{"formula": "CsOsF6", "sg": "R-3m, no. 166", "case": "[1-100]–[11-20] shear strain: +2.4%", "xc": "HSE06", "remark": "without LO-TO splitting", "highest phonon wavenumber at q = 0 (without LO–TO splitting) [1/cm]": 693}
{"formula": "Ag2GeTe2S", "sg": "Cmc21, no. 36", "case": "under 3 GPa pressure", "xc": "HSE06", "calculated direct gap E_g,dir [eV]": 1.072}
{"formula": "B2PSb", "sg": "R3m, no. 160", "case": "-1% [11-20] uniaxial strain", "xc": "optB88-vdW", "calculated bandgap [eV]": 0.3}
{"formula": "PbZn2CdSe2Te2", "sg": "Cm, no. 8", "xc": "PBEsol", "remark": "doubtful", "CBM effective mass [m₀]": 0.48}
{"formula": "LiMg3La2Pd4", "sg": "C222, no. 21", "xc": "r²SCAN+SOC", "calculated bandgap [eV]": 0.0}
{"formula": "2H-CuAlO2", "sg": "P63/mmc", "xc": "r2SCAN", "lowest ω_opt(Γ) (< 0 if imaginary) [1/cm]": 77.18, "average high-frequency dielectric constant": 5.251, "orientationally averaged refractive index in the long-wavelength limit": 2.292, "signed birefringence (n_ε − n_ω)": -0.359, "experiment": "CuAlO2 (R-3m): electronic permittivity 5.1 (single crystal, in the basal plane, fit to refractive-index dispersion from interference fringes)"}
{"formula": "Hg2Zn3SSe4", "sg": "R3m, no. 160", "case": "+3.6% biaxial strain parallel to (11-20)", "xc": "PET-OMAD-S (machine-learned potential)", "remark": "without LO-TO splitting", "highest phonon wavenumber at q = 0 (without LO–TO splitting) [1/cm]": 282}
{"formula": "LiSrP", "sg": "P-6m2, no. 187", "case": "+2.4% biaxial strain parallel to (11-20)", "xc": "HSE06", "calculated bandgap [eV]": 1.3}
{"formula": "TiMoCN", "sg": "P4mm", "xc": "PBEsol", "remark": "without LO-TO splitting", "highest phonon wavenumber at q = 0 (without LO–TO splitting) [1/cm]": 691}
{"formula": "CoAu", "sg": "P4/nmm, no. 129", "xc": "EAM (force field)", "lowest ω_opt(Γ) (< 0 if imaginary) [1/cm]": 72.41}
{"formula": "NaLuP2O6", "sg": "R3, no. 146", "xc": "GAM", "direction-averaged hole mass m_h (harmonic mean) [m₀]": 3.716}
{"formula": "TaRu3Si2", "sg": "P4/mmm, no. 123", "xc": "PET-MAD-S 1.6 (machine-learned potential)", "atomic volume [Å³ per atom]": 13}